Computed values

* GaLi3 [Fm-3m], -1.2% biaxial strain in the (110) plane: HSEsol calculated bandgap energy 0.0 eV
* HfSiO4 [I41/amd]: HSE calculated bandgap energy 6.8 eV [experiment: HfSiO4 (amorphous): band gap 6.0 eV]
* Cd2PbSSe2 [P-3m1]: GGA-PBEsol cell volume per atom 23 A^3/atom
* Sn6SiO8 [F-43m], +2.25% shear strain between [110] and [001]: r²SCAN+D3(BJ)-ATM average high-frequency dielectric constant 4.932
* CaAl2SiGeO8 [P3]: DSH calculated bandgap energy 8.6 eV
* CaP3 [C2/m]: HSE calculated bandgap energy 1.0 eV
* CY2 electride [R-3m], +1.6% biaxial strain in the (0001) plane: BEEF-vdW DOS near E_F (about ±0.2 eV) 0.944 states/eV per atom, ⟨v_F⟩ 1.949 10⁵ m/s, strain-induced change in total energy 6.507 meV per atom, average in-plane normal stress (+ tensile, − compressive) 2.793 GPa
* Br4Cs2Pb [C2/m], +1% biaxial strain in the (010) plane: HSE calculated minimum direct energy gap 3.947 eV
* B4P2AsSb [R3m]: PET-MAD-S 1.6 (machine-learned potential) modulus of rigidity (Hill average) 121.7 GPa, Young's modulus (Voigt–Reuss–Hill average) 284.1 GPa, elastic stiffness coefficient c11 315.6 GPa, elastic stiffness coefficient c12 66.53 GPa, elastic stiffness coefficient c13 39.81 GPa, elastic stiffness coefficient c33 357.7 GPa
* AsGaO4 [F-43m]: GGA-PBEsol modulus of rigidity (Hill average) 22.15 GPa, Young's modulus (Voigt–Reuss–Hill average) 61.96 GPa, elastic stiffness coefficient c11 116.5 GPa, elastic stiffness coefficient c12 94.40 GPa, elastic stiffness coefficient c44 35.15 GPa
* CoFe2 [I4/mmm], at 8 GPa: GGA-PBEsol calculated bandgap energy 0.0 eV
* TiVSi [P4/nmm]: N12 cell volume per atom 14 A^3/atom
* As3SSc4 [Cmmm], +1% biaxial strain in the (001) plane: GGA-PBEsol softest optical mode frequency at q = 0 (negative if unstable) 111.3 cm^-1
* CdCu3S6Zn2 [P3m1]: r²SCAN E_form -0.6 eV/atom
* IrMgNbNi [F-43m]: RPA@r²SCAN E_form -0.3 eV/atom
* FeS [P4/nmm], +2% uniaxial strain along [100]: HISS calculated bandgap energy 0.0 eV [experiment: unstrained FeS (hexagonal troilite, P-62c): band gap 0.04 eV]
* OSe3Te [P1]: HSE (remark: without LO-TO splitting) highest optical phonon frequency at Γ 749 cm^-1
* WO3 [P4/nmm]: HSE calculated bandgap energy 1.8 eV [experiment: WO3 (monoclinic, P21/c): band gap 2.8 eV]
* Ge6Ta2Zr [C222]: r²SCAN electron-phonon coupling constant λ 0.264, electronic MFP λ_e (T = 300 K) 13.61 nm
* 1T-PdSe2 [P-3m1], +1.5% shear strain between [0001] and [1-100]: revTPSS DOS near E_F (about ±0.2 eV) 0.396 states/eV per atom, ⟨v_F⟩ 5.486 10⁵ m/s, strain-induced change in total energy 0.328 meV per atom, shear component of the stress tensor 0.346 GPa
* tetragonal BaO2 [I4/mmm], +4.5% shear strain between [001] and [110]: r²SCAN strain-induced change in total energy 3.323 meV per atom, shear component of the stress tensor 1.408 GPa
* Br5HfIRb2 [I4mm], +0.75% shear strain between [110] and [001]: r²SCAN0 calculated minimum direct energy gap 4.729 eV
* Ba2CdO6W [I4/m]: MS-PBEl cell volume per atom 15 A^3/atom
* La2AlInO6 [P21/c]: MACE-MPA-0+D3(BJ) (machine-learned potential) cell volume per atom 13 A^3/atom